Simulation summary

We ran r2SCAN meta-GGA on MnSc2AlO6 in P-6m2 (remark: the magnetic order is undecided) and found that its maximum local magnetic moment is 3.05 μB and its μ_0M_s is 0.00 T.
We ran r2SCAN+rVV10 on Fe2PdS4 in Cm, monoclinic and found that its maximum local magnetic moment is 3.36 μB, its μ_0M_s is 0.07 T and its unsigned degree of spin polarisation at E_F is 11 %.
When CuNiHfO4 in P4/nmm, tetragonal is calculated with r2SCAN+U (remark: the magnetic order is undecided), the maximum local magnetic moment is 1.54 μB, the μ_0M_s is 0.15 T, the unsigned degree of spin polarisation at E_F is 100 % and the energy of the lowest non-ferromagnetic order relative to the ferromagnetic state is -9 meV per magnetic atom.
When Magnéli phase trivanadium pentoxide in P2/c, monoclinic is calculated with r2SCAN+U, the maximum local magnetic moment is 1.53 μB, the μ_0M_s is 0.71 T and the energy of the lowest non-ferromagnetic order relative to the ferromagnetic state is 9 meV per magnetic atom. Experiment gives it an ordered moment of 0.67 μB (for V, 1.5 K, neutron powder diffraction).
We ran r2SCAN+rVV10 on GdBi3O6 in Pnna, orthorhombic (remark: the magnetic order is undecided) and found that its maximum local magnetic moment is 6.84 μB, its μ_0M_s is 0.00 T and its energy of the lowest non-ferromagnetic order relative to the ferromagnetic state is -2 meV per magnetic atom.
We ran r2SCAN+rVV10 on Th5Ir2H8O6 in I4/mmm, tetragonal (remark: the magnetic order is undecided) and found that its maximum local magnetic moment is 0.04 μB, its μ_0M_s is 0.03 T and its unsigned degree of spin polarisation at E_F is 45 %.
We ran r2SCAN+rVV10 on Cr6Se2S7 in Pca21, orthorhombic and found that its maximum local magnetic moment is 2.85 μB, its μ_0M_s is 0.81 T and its energy of the lowest non-ferromagnetic order relative to the ferromagnetic state is 9 meV per magnetic atom.
We ran HSE06 hybrid DFT on BaMn3S4 in P2/c, monoclinic and found that its maximum local magnetic moment is 4.22 μB, its μ_0M_s is 0.00 T and its energy of the lowest non-ferromagnetic order relative to the ferromagnetic state is -219 meV per magnetic atom.
We ran r2SCAN+U on NaFe5O8 in P4332, cubic and found that its maximum local magnetic moment is 3.92 μB, its μ_0M_s is 0.39 T and its energy of the lowest non-ferromagnetic order relative to the ferromagnetic state is -263 meV per magnetic atom.
When CrRhSn2 in R-3m, rhombohedral is calculated with r2SCAN meta-GGA, the maximum local magnetic moment is 3.04 μB, the μ_0M_s is 0.00 T and the unsigned degree of spin polarisation at E_F is 0.00 %.
We ran r2SCAN meta-GGA on GdScUO6 in Pmmn and found that its maximum local magnetic moment is 6.86 μB, its μ_0M_s is 0.00 T and its energy of the lowest non-ferromagnetic order relative to the ferromagnetic state is -2 meV per magnetic atom.
When MgMn4Ge3 in P4/nmm, tetragonal is calculated with r2SCAN meta-GGA, the maximum local magnetic moment is 4.05 μB, the μ_0M_s is 0.00 T, the unsigned degree of spin polarisation at E_F is 0.00 % and the energy of the lowest non-ferromagnetic order relative to the ferromagnetic state is -78 meV per magnetic atom.
We ran r2SCAN+rVV10 on Fe2SBr2 in C2/m and found that its maximum local magnetic moment is 3.54 μB, its μ_0M_s is 0.00 T, its unsigned degree of spin polarisation at E_F is 0.00 % and its energy of the lowest non-ferromagnetic order relative to the ferromagnetic state is -62 meV per magnetic atom.
When Au2RuO3 in Pm is calculated with r2SCAN meta-GGA, the maximum local magnetic moment is 1.09 μB and the unsigned degree of spin polarisation at E_F is 3 %.
When In2RuVO8 in P2/c, monoclinic is calculated with r2SCAN meta-GGA, the maximum local magnetic moment is 1.39 μB, the μ_0M_s is 0.00 T and the energy of the lowest non-ferromagnetic order relative to the ferromagnetic state is -55 meV per magnetic atom.
When NiFeHfO5 in Pca21, orthorhombic is calculated with r2SCAN+U, the maximum local magnetic moment is 3.85 μB, the μ_0M_s is 0.17 T and the energy of the lowest non-ferromagnetic order relative to the ferromagnetic state is -95 meV per magnetic atom.
When CaCu3Al2Os2O12 in Pn-3, cubic is calculated with r2SCAN+U, the maximum local magnetic moment is 1.28 μB, the μ_0M_s is 0.18 T and the energy of the lowest non-ferromagnetic order relative to the ferromagnetic state is -170.9 meV per magnetic atom.
When La3Y2Si5 in C2/m is calculated with r2SCAN meta-GGA, the maximum local magnetic moment is 0.16 μB, the μ_0M_s is 0.01 T, the unsigned degree of spin polarisation at E_F is 1 % and the energy of the lowest non-ferromagnetic order relative to the ferromagnetic state is -11 meV per magnetic atom.
When CaVSiO4F in C2/c, monoclinic is calculated with r2SCAN+U, the maximum local magnetic moment is 1.54 μB, the μ_0M_s is 0.00 T and the energy of the lowest non-ferromagnetic order relative to the ferromagnetic state is -3 meV per magnetic atom.
When CdCr2SeS3 in Imm2, orthorhombic is calculated with HSE06 hybrid DFT, the maximum local magnetic moment is 2.90 μB and the μ_0M_s is 0.49 T.
We ran r2SCAN+U on Ca2Cu3Mn3Ti2Tc6O24 in R-3, rhombohedral and found that its maximum local magnetic moment is 4.07 μB, its μ_0M_s is 0.33 T and its energy of the lowest non-ferromagnetic order relative to the ferromagnetic state is -150 meV per magnetic atom.
We ran r2SCAN+rVV10 on YZr2Te3 in P-6m2, hexagonal (remark: the magnetic order is undecided) and found that its maximum local magnetic moment is 0.27 μB, its μ_0M_s is 0.06 T and its unsigned degree of spin polarisation at E_F is 61 %.
When TaMoMn4Al2 in P4/mmm, tetragonal is calculated with r2SCAN meta-GGA, the maximum local magnetic moment is 3.25 μB, the μ_0M_s is 1.03 T, the unsigned degree of spin polarisation at E_F is 10 % and the energy of the lowest non-ferromagnetic order relative to the ferromagnetic state is 110 meV per magnetic atom.
When GdTaB4 in P6/mmm, hexagonal is calculated with r2SCAN meta-GGA, the maximum local magnetic moment is 7.02 μB, the μ_0M_s is 0.00 T, the unsigned degree of spin polarisation at E_F is 0.00 % and the energy of the lowest non-ferromagnetic order relative to the ferromagnetic state is -6 meV per magnetic atom.